{"compound": "HfAl2Ga6", "space_group": "P6/mmm", "method": "PBEsol+SOC", "calculated band-gap energy [eV]": 0.0}
{"compound": "C7H8N4Te", "space_group": "P21", "system": "-3% biaxial strain in the (010) plane", "method": "mBEEF", "remark": "doubtful", "conduction-band effective mass [m_0]": 4.90}
{"compound": "vacancy-ordered double perovskite Rb2TeBr6", "space_group": "Fm-3m", "method": "r2SCAN meta-GGA", "volume [Å3/atom]": 36}
{"compound": "FePt₈", "space_group": "I4/mmm", "method": "DFT (PBEsol)", "enthalpy of formation [eV/atom]": -0.1}
{"compound": "ordered Hf₀.₅Zr₀.₂₅Ti₀.₂₅O₂", "space_group": "C2/m", "method": "SevenNet-l3i5 (machine-learned potential)", "enthalpy of formation [eV/atom]": -3.3}
{"compound": "Mg2TiO4", "space_group": "Imma", "system": "at 12 GPa", "method": "DFT (PBEsol)", "volume [Å3/atom]": 10}
{"compound": "carbon disulfide (CS₂)", "space_group": "P4₂/mnm", "system": "+2.25% equibiaxial strain in (001)", "method": "vdW-DF", "calculated band-gap energy [eV]": 2.8}
{"compound": "LuFe₂CoC", "space_group": "P4/mmm", "system": "at the lattice parameters of ScFe₂CoC", "method": "HSE06 hybrid DFT", "remark": "doubtful: a control may not isolate what it is meant to, or may not be quite as described", "DOS within ~0.2 eV of E_F [states/eV per atom]": 0.300, "degree of spin polarisation around E_F [%]": -76.50, "C11 [GPa]": 228.6, "C12 [GPa]": 76.23, "C13 [GPa]": 110.6, "C33 [GPa]": 287.2}
{"compound": "C₇H₇NO₂S₄", "space_group": "P2₁/c", "method": "PBEsol+D3(BJ)", "conduction-band effective mass [m_0]": 3.42}
{"compound": "α-bismuth oxide", "system": "+2% uniaxial strain parallel to [100]", "method": "r2SCAN meta-GGA", "maximum first-shell Bi–neighbour separation r_max [angstrom]": 2.868, "average transverse strain [%]": -0.878}
{"compound": "ordered La₃In₀.₅Ga₀.₅", "space_group": "P6̄m2", "method": "r2SCAN meta-GGA", "volume [Å3/atom]": 31}
{"compound": "NbTiMoS₆", "space_group": "P3m1", "system": "+1% equibiaxial strain in (0001)", "method": "r2SCAN+D3(BJ)", "remark": "doubtful: the average over energy may be far from the value at the Fermi level itself, and can even change the other way", "DOS within ~0.2 eV of E_F [states/eV per atom]": 0.461}
{"compound": "B-tantalum pentoxide", "space_group": "C2/c", "system": "-2% equibiaxial strain in (100)", "method": "CHGNet 0.3.0 (machine-learned potential)", "volume [Å3/atom]": 12, "measured": "unstrained Ta2O5 (Pmmm): volume = 12.73 Å³/atom (diffraction)"}
{"compound": "Au₄Ag₃", "space_group": "Immm", "method": "DFT (PBEsol)", "calculated band-gap energy [eV]": 0.0}
{"compound": "Ti4N3", "space_group": "I4/mmm", "method": "DFT (PBEsol)", "reflectivity at 589 nm [%]": 55.89, "real refractive index (589 nm)": 2.751, "k at 589 nm": 3.298, "real refractive index (193 nm)": 2.021, "k at 193 nm": 1.809}
{"compound": "ScNi₂Cd", "space_group": "Fm3̄m", "method": "DFT-LDA", "enthalpy of formation [eV/atom]": -0.3}
{"compound": "AlB4N5", "space_group": "I-4", "system": "+3% uniaxial strain along [001]", "method": "DD-r2SCANH", "calculated minimum vertical band gap [eV]": 6.588}
{"compound": "K₂ZrTaN₆", "space_group": "I4/mmm", "method": "HSE06 hybrid DFT", "calculated band-gap energy [eV]": 0.0}
{"compound": "H₆SeSBr₂", "space_group": "R3m", "system": "-0.5% equibiaxial strain in (0001)", "method": "sX-LDA", "calculated band-gap energy [eV]": 4.9}
{"compound": "MoSi2-type Ti₂Pd", "space_group": "I4/mmm", "method": "DFT (PBEsol)", "DOS within ~0.2 eV of E_F [states/eV per atom]": 0.620, "Fermi-surface average of v_F [10⁵ m/s]": 4.239}
{"compound": "Sb2AlNAs2", "space_group": "P-3m1", "method": "r2SCAN+D3(BJ)", "calculated band-gap energy [eV]": 0.0}
{"compound": "Cd₃CaO₄", "space_group": "Cmmm", "system": "(001)-plane biaxial strain: +1%, cell clamped out of plane", "method": "optB88-vdW", "strain-induced change in total energy [meV per atom]": 2.561, "mean in-plane normal stress in the tension-positive convention [GPa]": 2.893}
{"compound": "Ca2LaInS4", "space_group": "P2/m", "system": "+1.2% biaxial strain in the (001) plane", "method": "r2SCAN meta-GGA", "strain-induced change in total energy [meV per atom]": 1.651, "mean in-plane normal stress in the tension-positive convention [GPa]": 0.900}
{"compound": "Sc3Pd2Zn3Ga", "space_group": "P-6", "method": "HSE06 hybrid DFT", "volume [Å3/atom]": 17}